Formula  Space group  System  Theory  Remark  Result  measured
CdHgZnTe3  Imm2, no. 44  -  DFT (PBE)  -  atomic volume 34.1 Å^3/atom  -
Hf2SnPbSi4O16  Imm2, no. 44  -  SevenNet-l3i5 (machine-learned potential)  -  bulk modulus K 204 GPa  -
Cu6Zn  R-3m, no. 166  (11-20) facet, 6.4 Å film  DFT (PBEsol)  -  surface energy 1.77 J/m²  -
ScVSi4  -  (110) film, about 8 Å thick (on the ordered crystal's own axes), with La for the outermost Sc  DFT-LDA  doubtful: the cells may differ in a second way, such as a distortion that only some of them made, so their differences needn't come from the stated change  average DOS within approximately ±0.2 eV of the Fermi level 0.694 states/eV per atom; highest spin magnetic moment among all atomic sites 0.000 μ_B  -
PtPd3Si3Ge  Cc, no. 9  -  r2SCAN meta-GGA  -  average DOS within approximately ±0.4 eV of the Fermi level 0.254 states/eV per atom; mixing enthalpy with respect to Cmc21 PtPd3Si4 and Cmc21 PtPd3Ge4 13.32 meV atom⁻¹  -
HgZnSe2  P63mc, no. 186  -  Stillinger-Weber (force field)  -  atomic volume 25.3 Å^3/atom  -
cubic TaC  -  -  LAK  -  atomic volume 11.3 Å^3/atom  volume = 11.04 Å³/atom (diffraction)
Ge2BiSbTe5  Cm, no. 8  (010) facet, 6.1 Å film  DFT (PBE)  -  calculated smallest valence-to-conduction band gap at the same k-point 0.686 eV  -
SnC  P3m1, no. 156  -  MACE-MPA-0 (machine-learned potential)  -  atomic volume 16.9 Å^3/atom  -
Ta6CN5  Amm2, no. 38  (010) facet, 4.6 Å film  DFT (PBE)  -  surface energy 3.23 J/m²  -
HfZr  P-6m2, no. 187  (11-20) facet, 6.4 Å film  SevenNet-0 (machine-learned potential)  -  surface energy 1.58 J/m²  -
CrSi  P213, no. 198  -  DFT (PBEsol)  -  lattice constant a 4.547 Å; theoretical density 5.657 g/cc; mean NN distance 2.285 Å; shortest interatomic distance d_min 2.285 Å  a = 4.62 Å (B20 (FeSi type)), density = 5.38 g/cm³ (B20)
NaLiAl2O4  C2/m  (010) surface, 5.7 Å film  DFT (PBE)  -  ionization potential 5.52 eV  -
ScSbO4  I-4, no. 82  Lu_Sc, 1 in 8  r2SCAN meta-GGA  -  substitutional energy 0.02 eV  -
hcp Ag  P63/mmc, no. 194  (0001) facet, 12.0 Å film  DFT (PBEsol)  -  vacuum work function 4.55 eV  Ag (Fm-3m): work function = 4.3 eV (bulk)
MgTiO3  -  (0001) film, about 9 Å thick  DFT (PBEsol)  -  electron affinity (EA) 2.37 eV  -